{"compound": "WVSe4", "space_group": "Cmmm", "method": "revTPSS", "theoretical E_g [eV]": 0.00}
{"compound": "Hg3SSe2", "space_group": "I-4m2", "method": "PBE0", "remark": "doubtful: the run may have ended in a false, metastable or unconverged electronic or spin state", "theoretical E_g [eV]": 0.33}
{"compound": "RuNiCuAl3", "space_group": "Amm2", "method": "LDA", "theoretical E_g [eV]": 0.00}
{"compound": "Cs2PbSnCl6", "space_group": "P4/mmm", "system": "strained +5.4% in shear between [110] and [001]", "method": "PBEsol", "theoretical E_g [eV]": 0.97}
{"compound": "cubic double perovskite Sr2AlSbO6", "system": "uniaxially strained by +2.25% along [110]", "method": "PBEsol", "theoretical E_g [eV]": 1.63}
{"compound": "Nb2FeCo3", "space_group": "P63/mmc", "method": "SCAN", "theoretical E_g [eV]": 0.00}
{"compound": "MnP-type NiGe", "system": "strained +1.12% in shear between [001] and [010]", "method": "SCAN", "theoretical E_g [eV]": 0.00}
{"compound": "NaI", "space_group": "Fm-3m", "method": "GW (G0W0@PBE)", "theoretical E_g [eV]": 5.48, "measured": "band gap = 5.9 eV (at an uncertain temperature)"}
{"compound": "C", "system": "isolated sheet, biaxially strained in plane by +1%", "method": "HSE06", "theoretical E_g [eV]": 0.00}
{"compound": "LaYO3", "space_group": "P3m1", "system": "at 5 GPa", "method": "LDA", "theoretical E_g [eV]": 3.98}
{"compound": "Co4GeSi3", "space_group": "R3", "system": "strained +2.4% in shear between [0001] and [11-20]", "method": "rev-vdW-DF2", "theoretical E_g [eV]": 0.00}
{"compound": "AlBN2", "space_group": "P-4m2", "system": "+2% biaxial strain in the (100) plane", "method": "PBE", "theoretical E_g [eV]": 2.93}
{"compound": "GeSi2O6", "space_group": "C222", "method": "HSE06@PBE", "theoretical E_g [eV]": 6.55}
{"compound": "Lu2Si3O9", "space_group": "P63/mcm", "method": "HSE06@PBE", "theoretical E_g [eV]": 6.38}
{"compound": "Mg3CTe", "space_group": "Pm-3m", "system": "-1.2% biaxial strain in the (001) plane", "method": "PBEsol", "theoretical E_g [eV]": 0.59}
{"compound": "BaSrO20", "space_group": "P422", "system": "-2% uniaxial strain along [110]", "method": "PBE+D3(BJ)", "theoretical E_g [eV]": 0.00}
{"compound": "Si", "space_group": "I-43m", "method": "GLLB-SC", "theoretical E_g [eV]": 2.27, "measured": "Si (Fd-3m): band gap = 1.1 eV (bulk)"}
{"compound": "Cu2InGaS4", "space_group": "I-4", "method": "PBE", "theoretical E_g [eV]": 0.41}
{"compound": "Pb3Ta2O8", "space_group": "C2", "method": "r2SCAN", "theoretical E_g [eV]": 3.48}
{"compound": "δ-Pd2Al3", "method": "PW91", "theoretical E_g [eV]": 0.00}
{"compound": "SnO2", "space_group": "P6222", "method": "HSE06@PBE", "theoretical E_g [eV]": 3.45, "measured": "SnO2 (phase not stated): band gap = 3.5 eV (before swift heavy ion irradiation)"}
{"compound": "Sn3PbS2Se2", "system": "sheet", "method": "PBE", "theoretical E_g [eV]": 1.10}
{"compound": "SnGeSe2", "space_group": "Pmn21", "method": "HSE06", "theoretical E_g [eV]": 1.01}
{"compound": "Cs2SiF6", "space_group": "Fm-3m", "system": "uniaxially strained by -1% along [111]", "method": "HSE06", "theoretical E_g [eV]": 9.44}
{"compound": "w-BN", "system": "ε_biax = +1% in the (0001) plane", "method": "HSEsol", "theoretical E_g [eV]": 6.51, "measured": "unstrained BN (phase not stated): band gap = 6.0 eV (indirect)"}
{"compound": "Pb3Ti2SnO9", "space_group": "Pm", "method": "r²SCAN0", "theoretical E_g [eV]": 4.51}
{"compound": "VMoC", "space_group": "P3m1", "system": "ε_biax = +0.5% in the (11-20) plane", "method": "r2SCAN", "theoretical E_g [eV]": 0.00, "measured": "unstrained VMoC (hexagonal): band gap = 0 eV (a metal, no gap)"}
{"compound": "GaB2N2P", "space_group": "P3m1", "system": "under 16 GPa", "method": "HSE06@PBE", "theoretical E_g [eV]": 1.34}
{"compound": "SnMgO2", "space_group": "Imma", "system": "ε_biax = +1% in the (001) plane", "method": "HSE06", "theoretical E_g [eV]": 2.53}
{"compound": "GeSb2S4", "space_group": "R3m", "system": "+0.75% biaxial strain in the (0001) plane", "method": "r2SCAN", "theoretical E_g [eV]": 0.21}
{"compound": "CsMnH3", "space_group": "Pm-3m", "method": "PBE0", "theoretical E_g [eV]": 3.57}
{"compound": "NaInSnO4", "space_group": "Pmc21", "system": "keeping the CuInSnO4 lattice", "method": "HSEsol", "theoretical E_g [eV]": 3.22}